| Crystal | Space group | Functional | Volume per atom [A^3/atom] | measured |
|---|---|---|---|---|
| ZrCo4Cu | F-43m, No. 216 | r2SCAN | 12.7 | - |
| Cs2Zn3O4 | C2/c, No. 15 | HSE06 | 16.8 | - |
| scheelite RbRuO4 | - | r2SCAN+rVV10 | 18.0 | - |
| K2SnBi2 | Ibam | r2SCAN+rVV10 | 41.4 | - |
| LaZrF7 | P21, No. 4 | r2SCAN | 17.4 | - |
| K3MnS4 | Fmm2 | PBE | 28.7 | - |
| Nd2SiSe | I41/amd, No. 141 | r2SCAN+rVV10 | 27.2 | - |
| Ta3B2As2 | P-6m2, No. 187 | PBE | 13.8 | - |
| Sc4Ir7Ge6 | Im-3m | r2SCAN | 15.9 | - |
| TlTaCl6 | R-3, No. 148 | PBE | 33.9 | - |
| CuFe3O6 | R-3 | r2SCAN | 9.8 | - |
| Pr2NiO4 | I4/mmm, No. 139 | r2SCAN+U | 13.2 | Pr2NiO4 (Cmce): volume 13.16 Å³/atom (diffraction) |
| B8 BaO | - | r2SCANh | 20.4 | - |
| Cs2PdCl4 | I4/mmm, No. 139 | HSEsol | 36.5 | Cs2PdCl4 (P4/mmm): volume 36.76 Å³/atom (diffraction) |
| CsSrYBr6 | Pc, No. 7 | r2SCAN+rVV10 | 39.8 | - |
| cubic double perovskite Sr2CrSbO6 | - | r2SCAN+rVV10 | 12.1 | - |
| InGaS2 | Pmn21, No. 31 | r2SCAN | 23.1 | - |
| SrNi2As2 | I4/mmm, No. 139 | BEEF-vdW | 18.6 | - |
| LiMg2Mn2CrO8 | Cm, No. 8 | r2SCAN+U | 10.1 | - |
| CuCoMnSe4 | Imma, No. 74 | r2SCAN | 18.8 | - |
| CdPdCl6 | P-31c, No. 163 | r2SCAN+rVV10 | 24.6 | - |
| YCI | C2/m, No. 12 | r2SCAN+D4 | 24.9 | volume 24.03 Å³/atom (diffraction) |
| HfCo6Be6 | C2/m, No. 12 | r2SCAN | 10.1 | - |
| Ag4U3O11 | P4/mmm | r2SCAN+U | 16.8 | - |
| La5Sn3C | P63/mcm | r2SCAN | 30.6 | - |
| NdTe | Fm-3m | r2SCAN | 32.2 | volume 30.50 Å³/atom (diffraction) |
| NaBaSb | P-62m | vdW-DF3-opt2 | 34.5 | - |
| PbBiO2I | C2/m, No. 12 | r2SCAN+rVV10 | 23.3 | - |
| NaCo3O6 | Cmcm | r2SCAN | 11.3 | - |
| Rb(ClO4)He | F-43m, No. 216 | r2SCAN | 15.9 | - |
| CsMn2AsPo | I4mm, No. 107 | r2SCAN | 30.6 | - |
| FePO4 | Pnma, No. 62 | r2SCAN | 17.1 | FePO4 (P3121): volume 13.94 Å³/atom (diffraction) |